Simulation summary

According to LDA, rhombohedral B2NP [No. 160] has an elastic constant C44 of 186.1 GPa.
According to MACE-MPA-0 (machine-learned potential), rhombohedral Cu2NiPt [No. 166] has an elastic constant C44 of 53.61 GPa, a Poisson's ratio (Hill average) of 0.329, a longitudinal speed of sound in a polycrystal of 4.574 km/s, a transverse speed of sound in a polycrystal of 2.309 km/s and an elastic Debye temperature of 328.7 K.
At the MACE-MPA-0 (machine-learned potential) level, tetragonal NiCoPtSi6 [No. 107] shows an elastic constant C44 of 40.83 GPa, a Poisson's ratio (Hill average) of 0.393, a longitudinal speed of sound in a polycrystal of 5.784 km/s, a transverse speed of sound in a polycrystal of 2.428 km/s and an elastic Debye temperature of 337.6 K.
At the PET-MAD-S 1.6 (machine-learned potential) level, rhombohedral In4NP2As [No. 160] shows an elastic constant C44 of 27.15 GPa.
At the PET-MAD-S 1.6 (machine-learned potential) level, hexagonal NbTaN2 [No. 187] shows an elastic constant C44 of 187.8 GPa, a Poisson's ratio (Hill average) of 0.210, a longitudinal speed of sound in a polycrystal of 6.525 km/s, a transverse speed of sound in a polycrystal of 3.955 km/s and an elastic Debye temperature of 591.7 K.
At the PBE level, cubic Mg2Pt [No. 225] shows an elastic constant C44 of 23.03 GPa.
According to PET-MAD-S 1.6 (machine-learned potential), trigonal In5BN6 [No. 157] has an elastic constant C44 of 67.68 GPa, a Poisson's ratio (Hill average) of 0.312, a longitudinal speed of sound in a polycrystal of 6.152 km/s, a transverse speed of sound in a polycrystal of 3.215 km/s and an elastic Debye temperature of 450.9 K.
At the CHGNet 0.3.0 (machine-learned potential) level, trigonal Mg5CoO6 [No. 156] shows an elastic constant C44 of 35.95 GPa, a Poisson's ratio (Hill average) of 0.356, a longitudinal speed of sound in a polycrystal of 6.770 km/s, a transverse speed of sound in a polycrystal of 3.201 km/s and an elastic Debye temperature of 464.5 K.
At the PET-OMat-S (machine-learned potential) level, tetragonal NbGaCu4O8 [No. 119] shows an elastic constant C44 of 26.34 GPa.
According to PET-OMAD-S+D3(BJ) (machine-learned potential), trigonal CdSe [No. 154] (on the lattice of HgSe) has an elastic constant C44 of 16.45 GPa, a Poisson's ratio (Hill average) of 0.287, a longitudinal speed of sound in a polycrystal of 2.921 km/s, a transverse speed of sound in a polycrystal of 1.597 km/s and an elastic Debye temperature of 184.6 K. In experiments on unstrained CdSe (P63mc), the Poisson's ratio is 0.37, the longitudinal speed of sound is 3.86 km/s (single crystal, 300 K, piezoelectrically active mode), the transverse speed of sound is 1.622 km/s (polycrystal, 295 K, ultrasonic pulse-echo) and the Debye temperature is 181 K.
According to PET-OMat-S (machine-learned potential), rhombohedral Zn7S4Se3 [No. 160] has an elastic constant C44 of 26.33 GPa.
According to MACE-MPA-0 (machine-learned potential), tetragonal AlIn2P2As [No. 119] (on the lattice of In2GaP2As) has an elastic constant C44 of 41.07 GPa, a Poisson's ratio (Hill average) of 0.306, a longitudinal speed of sound in a polycrystal of 5.062 km/s, a transverse speed of sound in a polycrystal of 2.674 km/s and an elastic Debye temperature of 302.1 K.
According to PET-OMat-S (machine-learned potential), rhombohedral In2Co3Te2 [No. 166] has an elastic constant C44 of 49.33 GPa, a Poisson's ratio (Hill average) of 0.264, a longitudinal speed of sound in a polycrystal of 3.894 km/s, a transverse speed of sound in a polycrystal of 2.205 km/s and an elastic Debye temperature of 272.8 K.
At the PBEsol level, Pt [Fm-3m] shows an elastic constant C44 of 78.11 GPa. As measured, it has a C44 of 76.5 GPa (single crystal, 300 K).
At the PBE level, tetragonal HfSiC2 [No. 115] shows an elastic constant C44 of 26.02 GPa, a Poisson's ratio (Hill average) of 0.380, a longitudinal speed of sound in a polycrystal of 5.575 km/s, a transverse speed of sound in a polycrystal of 2.452 km/s and an elastic Debye temperature of 348.4 K.
According to PET-MAD-S 1.6 (machine-learned potential), trigonal Ga2BAsSb2 [No. 156] has an elastic constant C44 of 37.59 GPa.
According to PBE, tetragonal PbSiGe2 [No. 115] (on the lattice of SnSiGe2) has an elastic constant C44 of 36.97 GPa.
According to Stillinger-Weber (force field), trigonal Cd2Hg2S3Se [No. 156] has an elastic constant C44 of 26.75 GPa, a Poisson's ratio (Hill average) of 0.289, a longitudinal speed of sound in a polycrystal of 3.947 km/s, a transverse speed of sound in a polycrystal of 2.151 km/s and an elastic Debye temperature of 242.1 K.
At the GFN1-xTB (tight binding) level, trigonal AlGaInP3 [No. 156] shows an elastic constant C44 of 25.92 GPa, a Poisson's ratio (Hill average) of 0.306, a Vickers hardness (empirical estimate) of 4.724 GPa, a longitudinal speed of sound in a polycrystal of 5.555 km/s, a transverse speed of sound in a polycrystal of 2.934 km/s and an elastic Debye temperature of 342.5 K.
According to PBEsol, trigonal ZnHgCdSe3 [No. 156] (remark: doubtful) has an elastic constant C44 of 15.30 GPa, a Poisson's ratio (Hill average) of 0.361, a longitudinal speed of sound in a polycrystal of 3.454 km/s, a transverse speed of sound in a polycrystal of 1.612 km/s and an elastic Debye temperature of 181.5 K.
According to SevenNet-0 (machine-learned potential), tetragonal BiCaSr [No. 139] has an elastic constant C44 of 7.44 GPa, a Poisson's ratio (Hill average) of 0.324, a longitudinal speed of sound in a polycrystal of 2.702 km/s, a transverse speed of sound in a polycrystal of 1.379 km/s and an elastic Debye temperature of 138.0 K.
According to PBE, hexagonal In2ZnSiO6 [No. 187] has an elastic constant C44 of 51.24 GPa.
At the GFN1-xTB (tight binding) level, rhombohedral Ga5P2As2Sb [No. 160] shows an elastic constant C44 of 24.76 GPa.
According to PET-OMAD-S (machine-learned potential), Zn2WGeO6 [R3] has an elastic constant C44 of 41.40 GPa.